Simulation summary

compound	space group	system	experiment	functional	result
tetragonal ordered Ta₀.₈Nb₀.₂C	I4/mmm	-	-	GGA-PBE	DOS within ~0.2 eV of E_F 0.325 states/eV per atom
orthorhombic ordered Ga₀.₂₅Al₀.₇₅P₀.₂₅Sb₀.₂₅As₀.₅	Amm2	+1.2% (001) biaxial strain	-	GGA-PBE	strain energy 2.163 meV per atom; mean in-plane stress σ_∥ (positive = tensile) 1.186 GPa
rhombohedral GaP	R3̄m	-1% (112̄0) biaxial strain	unstrained GaP (F-43m): volume 20.24 Å³/atom (diffraction)	PET-OMAD-S (machine-learned potential)	volume 19.8 A^3/atom
hexagonal WSSe	P6̄m2	(0001)-plane biaxial strain: +2%, cell clamped out of plane	-	PBE+D3(BJ)	hole effective mass (harmonic mean over directions) 0.654 m_e; strain energy 11.64 meV per atom; mean in-plane stress σ_∥ (positive = tensile) 5.031 GPa